First-principles data

| Formula | Space group | System | experimental value | Functional | Remark | Result |
|---|---|---|---|---|---|---|
| LaYV2O8 | I-4 | - | - | DFT (PBEsol) | - | ε∞ (isotropic average) 5.029; n∞ (orientational average) 2.243; linear birefringence (e-ray index minus o-ray index) -0.086 |
| NiGa2S4 (nickel thiogallate) | C2/m | -4.5% [010] uniaxial strain, lateral dimensions fixed | - | OFR2 | - | maximum local spin moment 1.239 μB |
| LuAlO3 (lutetium orthoaluminate) | Imma | - | - | r2SCAN meta-GGA | - | formation energy per atom -3.61 eV atom⁻¹ |
| MgLa2Y | P4mm | -1.6% biaxial strain in the (001) plane | - | HSE06 hybrid DFT | - | DOS near EF (about ±0.2 eV) 1.025 states/eV per atom; mean carrier speed at the Fermi energy 2.918 10⁵ m/s; E_strain 2.376 meV atom⁻¹; mean biaxial stress (tension positive) -0.606 GPa |
| NaPS2 | C2/c | - | - | r2SCAN meta-GGA | - | min. optical phonon freq. at Γ (imag. as negative) -108.3 cm-1; ε∞ (isotropic average) 6.407; n∞ (orientational average) 2.531 |
| Sc3AlGeO8 | Cm | - | - | DFT-LDA | - | directional harmonic mean hole mass ⟨1/mh*⟩⁻¹ 2.005 m0 |
| BaHfN2 | P4/nmm | - | - | MS0 | - | V/N 17.7 Å³/atom |
| BaAg2HfSe3S | P1 | - | - | r2SCAN meta-GGA | - | V/N 27.7 Å³/atom |
| YPdP | P63/mmc | - | - | PBEsol+SOC | doubtful | DOS near EF (about ±0.2 eV) 0.374 states/eV per atom |
| LaNb2Ru3 | P4/mmm | - | - | BEEF-vdW | - | V/N 18.3 Å³/atom |
| Heusler ZrPd2Al | Fm-3m | - | - | DFT (PBEsol) | - | V/N 16.3 Å³/atom |
| ordered Ba0.5Sr0.5InN | Imma | - | - | r2SCAN meta-GGA | without LO-TO splitting | highest phonon wavenumber at q = 0 (without LO–TO splitting) 593 cm-1 |
| MoRh5 | P-62m | - | - | r2SCAN meta-GGA | - | electrical resistivity at 300 K 17.0 uOhm cm |
| SrCa2As2 | P-3m1 | (0001) in-plane biaxial strain of +2.4% | - | r2SCAN meta-GGA | - | min. optical phonon freq. at Γ (imag. as negative) 97.07 cm-1; ε∞ (isotropic average) 6.550; n∞ (orientational average) 2.559; linear birefringence (e-ray index minus o-ray index) 0.090 |
| WAlO4 | C2/m | (001) in-plane biaxial strain of +1% | - | PET-OMAD-S+D3(BJ) (machine-learned potential) | - | E_strain 2.093 meV atom⁻¹; mean biaxial stress (tension positive) 3.456 GPa |
| arsenopyrite (iron arsenide sulfide) | - | 1.5 GPa | FeAsS (P21/c) at ambient pressure: volume 14.62 Å³/atom (diffraction) | DFT (PBEsol) | - | V/N 13.8 Å³/atom |
| Al4N3P | I-42m | - | - | DFT (PBEsol) | doubtful | static dielectric constant ε0 10.5 |
| BaCa2S3 | Immm | - | - | HSE06 hybrid DFT | - | calculated energy gap 3.23 eV |
| ordered Ga0.75Al0.25N | R3m | - | Ga0.75Al0.25N (alloy, P63mc): band gap 3.95 eV (film, 106 nm, 300 K, spectroscopic ellipsometry) | HSE06 hybrid DFT | - | calculated energy gap 3.44 eV |
| B2PSb | R3m | +1.5% biaxial strain in the (11-20) plane | - | DFT (PBEsol) | - | V/N 15.0 Å³/atom |
| CsCaP | P4/nmm | +1% biaxial strain in the (001) plane, other dimensions held | - | r2SCAN+D4 | without LO-TO splitting | highest phonon wavenumber at q = 0 (without LO–TO splitting) 240 cm-1 |
| SrMg2Ti2O7 | Imm2 | at 4 GPa | - | DFT (PBEsol) | - | calculated minimum vertical band gap 2.863 eV |
| Ga3BP3As | Amm2 | - | - | PET-OMat-S (machine-learned potential) | - | shear modulus (VRH average) 53.63 GPa; Young's modulus (Voigt–Reuss–Hill average) 132.7 GPa; polycrystalline Poisson's ratio ν (Hill average) 0.237; Vickers hardness predicted by an empirical model 8.098 GPa; aggregate compressional wave velocity VP 6.060 km/s; speed of sound (shear waves, polycrystal) 3.559 km/s |
| MgLi2SnSSe3 | Cm | - | - | BEEF-vdW | - | calculated energy gap 1.51 eV |
| Cs4TeHI | I4mm | - | - | PET-MAD-S 1.6+D3(BJ) (machine-learned potential) | - | bulk elastic modulus 12 GPa |
| c-boron nitride | - | +3% shear, axes [110] and [001] | - | GFN1-xTB (tight binding) | - | min. optical phonon freq. at Γ (imag. as negative) 972.8 cm-1 |
| ordered AuAlSe0.5S1.5 | Cm | - | - | DFT (PBEsol) | doubtful | directional harmonic mean hole mass ⟨1/mh*⟩⁻¹ 0.442 m0 |
| Hf2GaP | P63/mmc | - | - | HSE06 hybrid DFT | without LO-TO splitting | highest phonon wavenumber at q = 0 (without LO–TO splitting) 403 cm-1 |
| ordered MgSiP1.5Sb0.5 | C2 | - | - | HSE06 hybrid DFT | doubtful: it includes the strain energy of another functional's geometry | formation energy per atom -0.36 eV atom⁻¹ |
| Ca2PdNiZn | Imm2 | 10 GPa | - | r2SCAN+rVV10 | - | DOS near EF (about ±0.2 eV) 0.430 states/eV per atom |
| ordered GaAs0.5Sb0.5 | P3m1 | +1.2% [11-20] uniaxial strain | - | r2SCAN meta-GGA | - | min. optical phonon freq. at Γ (imag. as negative) 40.12 cm-1 |
| LaNiZnGe2 | I-4m2 | - | - | SevenNet-l3i5 (machine-learned potential) | - | min. optical phonon freq. at Γ (imag. as negative) -33.34 cm-1 |